Simulation summary

When CsNaMg2Bi2 (P4mm, no. 99) is calculated with PET-OMat-S (machine-learned potential), the E_form is -0.4 eV per atom. When LaGaOS2 (Pbcm, no. 57) is calculated with PBEsol, the E_form is -2.0 eV per atom. When W2IrPt (Cmmm) is calculated with r²SCAN, the E_form is -0.2 eV per atom. When Y2SeS2 (C2/m, no. 12) is calculated with r²SCAN+D3(BJ) (remark: doubtful: it includes the strain energy of another functional's geometry), the E_form is -2.4 eV per atom. We ran HSE06 on RhCuTe4 (P2/m, no. 10) and found that its E_form is -0.3 eV per atom. When KCuAgBiCl6 (R3, no. 146) is calculated with MS2 (remark: doubtful: it includes the strain energy of another functional's geometry), the E_form is -1.0 eV per atom. We ran LDA on ordered In0.4Al0.6N (I-4m2, no. 119) and found that its E_form is -1.1 eV per atom. When IrPS (P213) is calculated with PET-OMat-S (machine-learned potential), the E_form is -0.7 eV per atom. We ran OFR2 on Ni2PdIn (P4/mmm) and found that its E_form is -0.2 eV per atom. When ScTi2PdN (I4/mcm, no. 140) is calculated with rSCAN, the E_form is -1.2 eV per atom. When Hg4ZnSe2Te3 (R3m) is calculated with GAM, the E_form is -0.1 eV per atom. We ran r²SCAN on ordered Ta0.5Nb0.5Al2 (F-43m, no. 216) and found that its E_form is -0.3 eV per atom. We ran PBEsol on InBi3Sb4O12 (P1, no. 1) and found that its E_form is -1.3 eV per atom. When RbCoF6 (R-3m) is calculated with r²SCAN, the E_form is -2.1 eV per atom. When RhNi2Mg3 (P4/mmm) is calculated with HSE06, the E_form is -0.3 eV per atom. When ZrTaAl4 (F-43m, no. 216) is calculated with r²SCAN, the E_form is -0.4 eV per atom. We ran HSE06 on Cd5HgSSe5 (R3, no. 146) and found that its E_form is -0.7 eV per atom. We ran LDA on Cs3WO3F3 (R3) (remark: doubtful: it includes the strain energy of another functional's geometry) and found that its E_form is -2.8 eV per atom. When HfTiMoPd (P4mm, no. 99) is calculated with PBEsol, the E_form is -0.4 eV per atom. When Ta2PdRu5Si4 (I4/mmm, no. 139) is calculated with r²SCAN, the E_form is -0.5 eV per atom. We ran PBEsol on Sr4Sn2SiGe3 (Cm, no. 8) and found that its E_form is -0.6 eV per atom. We ran HSE06 on CuInSn (P21/m, no. 11) (remark: doubtful: it includes the strain energy of another functional's geometry) and found that its E_form is 0.0 eV per atom. When H2GaBr5 (P1) is calculated with HSE06+D3(BJ), the E_form is -0.8 eV per atom. We ran r²SCAN+D4 on InSiS3 (P-31m, no. 162) and found that its E_form is -0.8 eV per atom. We ran PET-MAD-S 1.6+D3(BJ) (machine-learned potential) on Zn2Cd3S2Te3 (Imm2, no. 44) and found that its E_form is -0.7 eV per atom. When CoNi2Si6 (P-3m1) is calculated with LDA (remark: doubtful: it includes the strain energy of another functional's geometry), the E_form is -0.5 eV per atom. We ran HSE06 on Co2FeGa (P4/mmm, no. 123) and found that its E_form is -0.3 eV per atom. When Co2FeGa (Fm-3m) is measured, the formation enthalpy is -103 kJ/mol, or -0.267 eV per atom (give or take 0.027, at 298 K, by direct synthesis calorimetry). We ran vdW-DF-cx on Ca4ZnO5 (I4, no. 79) and found that its E_form is -2.9 eV per atom. We ran mBEEF on BaMgGa3 (I-4m2, no. 119) and found that its E_form is -0.4 eV per atom. When Hg2Cd4S3Se3 (P3m1) is calculated with PBEsol, the E_form is -0.5 eV per atom. When ZnHgIn2F10 (P-1, no. 2) is calculated with PET-MAD-S 1.6 (machine-learned potential), the E_form is -2.5 eV per atom. We ran r²SCAN+rVV10 on MgYIr4 (F-43m, no. 216) and found that its E_form is -0.6 eV per atom.